fluorite-type AuGa2 by PBEsol → electronic DOS in a window of about ±0.2 eV centered on the Fermi energy 0.308 states/eV per atom, mean Fermi speed 11.17 10⁵ m/s, isotropically averaged Drude plasma energy 7.634 eV, direction-averaged ρλ 10.26 10⁻¹⁶ Ω m²
TiRuAl2 (F-43m, #216) by r2SCAN → hole conductivity effective mass (directional harmonic mean) 0.594 m_e
TiNbMoRh (F-43m, #216) by PBEsol → electronic DOS in a window of about ±0.2 eV centered on the Fermi energy 0.509 states/eV per atom, mean Fermi speed 3.382 10⁵ m/s, polycrystalline shear modulus in the Voigt-Reuss-Hill approximation 96.32 GPa, Hill-averaged Young's modulus 252.6 GPa, c11 398.8 GPa, c12 135.2 GPa
1T-PdTe2, -3% [11-20] uniaxial strain by PBEsol → λep 0.496, electronic mean free path at T = 300 K 8.179 nm [experiment: unstrained PdTe2 (P-3m1): electron–phonon coupling constant 0.572 (by McMillan's formula, McMillan equation)]